{"compound": "CBTS", "space_group": "P3_121, No. 152", "method": "HSE06", "calculated electronic band gap [eV]": 1.64, "experiment": "band gap = 1.96 eV (powder, 295 K, diffuse reflectance)"}